Simulation summary

triclinic IrN2O7 (#1) / r2SCAN+rVV10 / ρ 4.60 g/cm^3 / energy relative to the most stable decomposition products 33 meV atom⁻¹ / energy of cohesion 4.12 eV per atom / total density of states (TDOS) at EF 0.19 per eV per atom
monoclinic NiAuTe (#8) / r2SCAN+rVV10 / heat of formation -0.09 eV per atom
tetragonal YTi4Mn2(101) slab (#139) / r2SCAN / specific surface energy 1.61 J/m²
tetragonal Cd4AsPI2 (#121) / r2SCAN+rVV10 / heat of formation -0.33 eV per atom
rhombohedral Ta3B(01-12) slab (#167) / r2SCAN / specific surface energy 2.68 J/m²
tetragonal MgMnGe (#129) / r2SCAN / maximum magnetic moment on an individual atom 3.58 μB / spontaneous magnetization 0.00 T / abs(P(EF)) 0.00 % / energetic preference for ferromagnetism over the lowest-lying alternative ordering -150 meV per magnetic atom; vs expt.: ordered moment = 3.3 μB (for Mn, give or take 0.1, if the moments lie in the basal plane, at 2 K, by neutron diffraction)
chalcopyrite CuBS2 / derived from r2SCAN and from AFQMC on cohesion (with the RPA's size correction) / cohesive energy per unit volume (AFQMC) 0.315 eV/Å³
tetragonal AgBI4 (#112) / r2SCAN / atomic volume 38.3 Å³ per atom
stannite-type Cu2HgSiTe4 / r2SCANh / heat of formation -0.20 eV per atom
monoclinic ZnAl2Si2 (#13) / r2SCAN / net spin moment 0.00 μ_B/atom
tetragonal VCrC (#129) / r2SCAN / bulk modulus B0 194 GPa
rhombohedral Lu2CuFeO5 (#160) / r2SCAN+U / bulk modulus B0 160 GPa
hexagonal AlV3N4 (#194) / r2SCAN / heat of formation -1.36 eV per atom
monoclinic CuCdSbSe3 (#9) / r2SCAN+rVV10 / calculated band-gap energy 1.18 eV
tetragonal CrBe4H4 (#139) / PBEsol / heat of formation 0.12 eV per atom
triclinic Cu4AuPO4 (#2) / r2SCAN+rVV10 / ρ 7.53 g/cm^3 / energy relative to the most stable decomposition products 46 meV atom⁻¹ / energy of cohesion 4.61 eV per atom / total density of states (TDOS) at EF 0.10 per eV per atom